compound, symmetry, system, method, remark, result, experiment
Nd₂CuO₄, I4/mmm, -, SevenNet-l3i5 (machine-learned potential), -, volume 13.9 Å³/atom, "volume 13.45 Å³/atom (20 K, diffraction)"
ordered KO₃Br₀.₅Cl₀.₅, Cm, -, SevenNet-l3i5 (machine-learned potential), -, formation energy -0.70 eV/atom, -
Zn4Se3Te, P3m1, -, LDA, -, mean electron effective mass 0.08 m_e, -
Cd₂PI, P3m1, -, PBEsol, -, shear modulus (Hill average) 7.85 GPa; Young's modulus (Hill average) 21.57 GPa; elastic constant C11 66.50 GPa; elastic constant C12 36.79 GPa; elastic constant C13 9.99 GPa; elastic constant C33 34.65 GPa, -
IrPtP₂F₂, P3m1, at 1.5 GPa, rev-vdW-DF2, -, volume 16.0 Å³/atom, -
WPb₂, P6₄22, -, PBE, -, density 14.66 g/cm³; mean distance to the nearest neighbour 2.989 Å; lattice constant a 5.552 Å; lattice constant c 7.617 Å; mean distance from the Pb site to its 10 nearest neighbours 3.127 Å, -
ordered Ge₀.₁₂₅Si₀.₈₇₅, R3m, -, GFN1-xTB (tight binding), -, mean electron effective mass 0.31 m_e, -
SiTe₃O, Cm, -, PBE, doubtful: it includes the strain energy of another functional's geometry, formation energy -0.04 eV/atom, -